* In0.1875Al0.1875Ga0.625N/InGaN (In fraction 0.3125) heterostructure (substrate: ZnO(0001)): HSE06 + spin-orbit coupling (remark: this method failed a lab check: barrier for holes) hole barrier from the first layer into the second -0.334 eV
* CdLa2O4 [No. 62]: DD-RSH-CAM with spin-orbit coupling calculated excess of the least direct gap over the band gap by DD-RSH-CAM 0.04 eV
* cation-ordered rock-salt Li3NbO4 (110) on a double perovskite Ca3WO6 (10-1) substrate: r²SCAN+rVV10 work of separation 1.01 J/m², shortest distance across 1.78 Å, interface dipole -0.153 eV
* bcc Ta (111) on a rhombohedral InSe (0001) substrate: r²SCAN+rVV10 (remark: this method failed a lab check: work of separation) work of separation 2.55 J/m²
* Li2SiS3 [No. 36]: r2SCAN net moment 0.0 μB/atom
* W on BeTe(110): r2SCAN interface energy 2.22 J/m²
* tetragonal Sn (101) on a cubic BAs (111)B substrate: r²SCAN+rVV10 (remark: this method failed a lab check: work of separation) work of separation 1.47 J/m²
* rhombohedral KPrTe2 (0001) on a cubic GaAs (111)A substrate, lattice match 3: r²SCAN+rVV10 work of separation 0.253 J/m², shortest distance across 3.19 Å, interface dipole -1.24 eV
* PbFCl-type BaHBr (101)/cubic ZnSe (110): r²SCAN+rVV10 with HSE06 band edges valence offset (film less substrate) -1.23 eV, conduction offset (film less substrate) 0.505 eV
* ScCuS2 [No. 156]: r2SCAN volume 18 Å³/atom; vs experimental value: volume = 18.40 Å³/atom (diffraction)
* (001)-oriented CuZrGe2 surface [No. 129]: r2SCAN work function 4.9 eV
* cubic GaAs (110)/zinc-blende BeTe (110): r²SCAN+rVV10 with HSE06 band edges valence offset (film less substrate) 0.344 eV, conduction offset (film less substrate) -0.733 eV
* MgZn3Te4 [I-42m]: r2SCAN net moment 0.0 μB/atom
* cubic GeTe (110)/cubic TiPtSn (110): r²SCAN+rVV10 with HSE06 band edges valence offset (film less substrate) 0.406 eV, conduction offset (film less substrate) -0.518 eV
* amorphous Al0.8Mg0.2O0.85N0.37 on 4H-SiC: r²SCAN with hybrid band edges (remark: a learned potential made the glass; this method failed a lab check: barrier for electrons) electron barrier 0.547 eV
* hexagonal ZnO (11-20)/α-BiNbO4 (010): r²SCAN+rVV10 with HSE06 band edges valence offset (film less substrate) 0.501 eV, conduction offset (film less substrate) -1.12 eV